{"compound": "H2HgF4", "space_group": "C2/m", "method": "optB88-vdW", "remark": "without LO-TO splitting", "highest zone-center phonon [cm⁻¹]": 2012}
{"compound": "CsBaBr3", "space_group": "Pnma", "method": "optPBE-vdW", "electron effective mass [electron masses]": 0.36}
{"compound": "AlAsO4", "space_group": "I-4", "observed": "AlAsO4 (P3121): formation enthalpy = -1431.1 kJ/mol (298.15 K)", "method": "RPA@r²SCAN", "formation energy [eV per atom]": -2.27}
{"compound": "MgNi2O3", "space_group": "C2/m", "method": "PBEsol", "lattice constant a [Å]": 5.091, "lattice constant b [Å]": 8.733, "lattice constant c [Å]": 2.956, "density [g/cm³]": 5.878, "mean distance to the nearest neighbour [Å]": 2.067, "β of the conventional cell [°]": 125.4}
{"compound": "CrMo3Ru2", "space_group": "R-3m", "system": "+1.2% (11-20) biaxial strain", "method": "HISS", "calculated band gap [eV]": 0.00}
{"compound": "Na2CaGeCl6", "space_group": "R3", "system": "(0001) biaxial strain, ε∥ = -2.25%, ε⊥ = 0", "method": "r2SCAN", "lowest optical phonon at the zone centre (negative if imaginary) [cm⁻¹]": 79.72, "mean electronic relative permittivity": 3.179, "long-wavelength refractive index (mean over directions)": 1.783, "birefringence (extraordinary less ordinary index)": 0.011}
{"compound": "RuAgZn2", "space_group": "Fm-3m", "method": "PBEsol", "elastic Debye temperature [K]": 345.7}
{"compound": "HfTaGe4", "space_group": "C2/m", "method": "PBEsol", "volume [Å³ per atom]": 16.7}
{"compound": "orthorhombic YInO3", "observed": "YInO3 (P63cm): volume = 13.86 Å³/atom (diffraction)", "method": "r2SCAN", "volume [Å³ per atom]": 12.9}
{"compound": "MoN2", "space_group": "P63/mmc", "system": "at 15 GPa", "method": "PBEsol", "lowest optical phonon at the zone centre (negative if imaginary) [cm⁻¹]": 161.9, "mean lattice thermal conductivity at 300 K [W/(m K)]": 157.5, "lattice thermal conductivity across the c axis at 300 K [W/(m K)]": 150.3, "lattice thermal conductivity along the c axis at 300 K [W/(m K)]": 171.9, "mean lattice thermal conductivity at 300 K with a single isotope of each element [W/(m K)]": 233.7}
{"compound": "VCuGa2", "space_group": "P4/mmm", "method": "PBEsol", "elastic constant C13 [GPa]": 109.3, "elastic constant C33 [GPa]": 236.9, "elastic constant C44 [GPa]": 88.38, "Drude plasma energy (mean over directions) [eV]": 4.146, "Drude plasma energy (in the basal plane) [eV]": 4.044, "Drude plasma energy (along c) [eV]": 4.342}
{"compound": "RbPbSbCl6", "space_group": "P312", "system": "at 1 GPa", "method": "r2SCAN", "remark": "without LO-TO splitting", "highest zone-center phonon [cm⁻¹]": 250}
{"compound": "Cs2TiF4Cl2", "space_group": "C2/m", "system": "+1.6% (001) biaxial strain", "method": "PBEsol", "energy relative to the unstrained cell [meV/atom]": 0.849, "mean in-plane stress, positive in tension [GPa]": 0.311}
{"compound": "LaAl2C2", "space_group": "P-3m1", "method": "HSE06", "density of states within about 0.2 eV of the Fermi level [states/eV per atom]": 0.205, "shear modulus (Hill average) [GPa]": 122.4, "Young's modulus (Hill average) [GPa]": 286.9, "elastic constant C11 [GPa]": 290.5, "elastic constant C12 [GPa]": 54.11, "elastic constant C13 [GPa]": 82.39}
{"compound": "SrFe2SiP", "space_group": "I4mm", "system": "fixed CaFe2SiP cell", "method": "MACE-MPA-0 (machine-learned potential)", "remark": "without LO-TO splitting", "highest zone-center phonon [cm⁻¹]": 389}
{"compound": "W3MoC4", "space_group": "Amm2", "method": "HSE06", "volume [Å³ per atom]": 10.2}
{"compound": "ZrGeSb", "space_group": "P4/nmm", "system": "+1% axial strain in the [001] direction", "method": "HSE06", "volume [Å³ per atom]": 21.0}
{"compound": "Mg2WAu3", "space_group": "P4/mmm", "method": "SOGGA", "volume [Å³ per atom]": 16.5}
{"compound": "NbSeS", "space_group": "Pm", "method": "vdW-DF2", "remark": "doubtful: the cell and its end members may not have kept one structure", "energy of mixing from NbSe2 and NbS2 in the R3m structure [meV/atom]": -2.534}
{"compound": "Nb2WB6", "space_group": "R-3m", "method": "r2SCAN", "density of states within about 0.4 eV of the Fermi level [states/eV per atom]": 0.373, "highest zone-centre vibration of the computed cell [cm⁻¹]": 840.2}
{"compound": "PtZr2S3Se3", "space_group": "P3m1", "method": "MACE-MPA-0+D3(BJ) (machine-learned potential)", "shear modulus (Hill average) [GPa]": 24.56, "Young's modulus (Hill average) [GPa]": 62.43, "elastic constant C11 [GPa]": 137.1, "elastic constant C12 [GPa]": 37.33, "elastic constant C13 [GPa]": 21.20, "elastic constant C33 [GPa]": 43.61}
{"compound": "AlB4N3P2", "space_group": "R3m", "system": "-2% (0001) biaxial strain", "method": "TASK", "calculated smallest direct gap [eV]": 1.578}
{"compound": "In5P4Sb", "space_group": "R3m", "method": "r2SCAN", "lowest optical phonon at the zone centre (negative if imaginary) [cm⁻¹]": 30.46}
{"compound": "cubic Sr2Si", "space_group": "Fm-3m", "system": "+1.6% biaxial strain in the (001) plane", "method": "vdW-DF-cx", "energy relative to the unstrained cell [meV/atom]": 4.185, "mean in-plane stress, positive in tension [GPa]": 1.151}